DFT results

Compound; Space group; System; Functional; Mean atomic volume [A^3/atom]; experiment
SnZrHf₂S₈; P2/m, #10; -; PBE+D3(BJ); 21.9; -
Pb₃Sn₂Si₃; R3m, #160; biaxial ε_∥ = -1%, (0001) plane; DFT (PBEsol); 32.0; -
wurtzite cadmium sulphide; -; -; DFT (PBEsol); 24.8; volume = 25.12 Å³/atom (diffraction)
hcp cadmium; -; -; CHGNet 0.3.0 (machine-learned potential); 22.6; volume = 21.59 Å³/atom (diffraction)
CsCl-type cobalt aluminide; -; -; PW91; 11.6; -
mercury thiogallate; I4̄, #82; under 2 GPa pressure; DFT (PBEsol); 21.5; HgGa2S4 (I-4) at ambient pressure: volume = 22.21 Å³/atom (diffraction)
ordered CsSnBr₁.₅I₁.₅; Pmmm, #47; biaxial ε_∥ = -0.75%, (001) plane; MACE-MPA-0+D3(BJ) (machine-learned potential); 42.7; -
ordered NaTa₀.₅Nb₀.₅O₃; R3, #146; biaxial ε_∥ = +1.5%, (0001) plane; DFT (PBE); 13.6; -